Computed values

* tetragonal LiNiO2 in P4/mmm: DFT (PBE) formation energy from the elements -1.12 eV atom⁻¹ [experiment: LiNiO2 (R-3m): formation enthalpy -593.2 kJ/mol (powder, 298 K, high-temperature oxide melt drop solution calorimetry)]
* cubic YPtBi in F-43m: PET-MAD-S 1.6+D3(BJ) (machine-learned potential) frequency of the lowest Γ-point optical mode (negative values denote imaginary frequencies) 114.9 1/cm